Relaxed structures from a DFT study of Ca on Ba's site in BaTiO3 (P4mm)

They can include metastable forms and reference structures, such as a clean host or a free molecule. Learned potentials proposed many of the starting structures, and made any amorphous part.

A periodic cell (Ba11CaO36Ti12, charge +1, net moment 1 μB), relaxed in DD-RSH-CAM with forces of up to 0.22 eV/Å left:
60
Lattice="-3.972 -7.944 -4.1134 3.972 -7.944 4.1134 -7.944 3.972 4.1134" pbc="T T T"
Ti -6.092 -5.955 -2.217
O -3.965 -9.938 -1.975
O -5.908 -7.943 -1.981
O -2.03 -7.94 -1.984
O -7.942 -5.976 -2.014
O -3.973 -5.993 -1.994
O -2.031 -4.062 -2.006
Ba -7.933 -3.964 -0.062
Ba -3.994 -7.937 0.022
Ba -3.966 -3.942 0.003
O -1.978 -13.965 0.117
O -9.98 -5.909 0.146
O -5.939 -1.992 0.15
O -1.915 -1.927 0.139
O -5.966 -9.939 0.183
O -1.981 -9.934 0.155
O -5.963 -5.969 0.169
O -1.981 -5.967 0.156
Ti -2.004 -9.873 1.937
Ti -6.001 -5.887 1.946
Ti -2.014 -5.889 1.932
Ti -9.986 -5.844 1.921
Ti -9.791 -1.967 1.903
Ti -5.895 -1.924 1.934
Ti -1.929 -1.89 1.911
Ti -5.995 -9.881 1.975
O -1.917 -12.024 2.101
O -3.94 -9.976 2.121
O 0.03 -9.944 2.123
O -5.963 -8 2.137
O -1.988 -7.994 2.113
O 2.042 -8.007 2.147
O -3.947 -5.973 2.107
O 0.018 -5.979 2.113
O -7.945 -5.944 2.099
O -5.941 -4.002 2.114
O -1.97 -3.988 2.089
O 1.988 -4.018 2.101
O -7.946 -2.011 2.087
O -3.957 -1.972 2.08
O -5.965 -0.039 2.123
O -7.934 -10.007 2.18
Ba -0.012 -7.924 4.038
Ba -3.974 -3.94 4.045
Ba -7.966 -7.937 4.051
Ba -3.97 -7.909 4.054
Ba -7.944 -3.951 4.083
Ba -0.026 -3.94 4.061
Ba -7.947 0.017 4.071
Ba -3.985 0.011 4.1
O -5.953 -9.982 4.236
O -5.959 -5.962 4.263
O -2.003 -5.949 4.275
O -5.944 -1.998 4.269
Ti -5.999 -5.904 6.047
Ti -2.058 -5.914 6.057
Ti -5.997 -1.915 6.067
O -3.967 -5.956 6.267
O -2.042 -4.031 6.283
Ca -4.008 -3.971 7.746
